DFT results

Crystal; Space group; System; expt.; Theory; Atomic volume [Å^3/atom]
NaCa2SbO; #123; -; -; mBEEF; 21.7
Co2AlSi2; #164; biaxially strained by +1.5% in the (10-10) plane; -; DFT-r2SCAN; 12.3
vacancy-ordered double perovskite Cs2PtCl6; -; at 4 GPa; Cs2PtCl6 (Fm-3m) at ambient pressure: volume = 29.41 Å³/atom (diffraction); PET-OMat-S (machine-learned potential); 26.3
Au2AgZn; P4/mmm; at 4 GPa; -; MS-B86bl; 15.8
Y3Ag4InS8; #12; -; -; MACE-MPA-0 (machine-learned potential); 26.9
BaSr4N2Te2; #12; -; -; MS-B86bl; 32.9
WMoPt4; #123; [001] axis strained uniaxially by +0.8%; -; EAM (force field); 15.6
TiGeO4; #113; -; -; DFT-r2SCAN; 9.9
Ag6P2O6SeS; R3; -; -; DFT (LDA); 15.7
SrAu5; #191; -; volume = 21.10 Å³/atom (diffraction); SCAN; 20.8
WMoSSe3; P3m1; -; -; HSE06+D3(BJ); 18.3
beta-BaZrF6; -; biaxially strained by +3% in the (001) plane; unstrained BaZrF6 (Cmme): volume = 15.02 Å³/atom (293 K, diffraction); mBEEF; 15.7
MgHgSe2; #31; -; -; DFT-r2SCAN; 27.8
In3P2Sb; #119; -; -; DFT-r2SCAN; 28.7
Ta2PtPd; #65; biaxially strained by +1% in the (001) plane; -; DFT-HSE06; 16.2
GaTiO; #129; -; -; DFT-r2SCAN; 14.0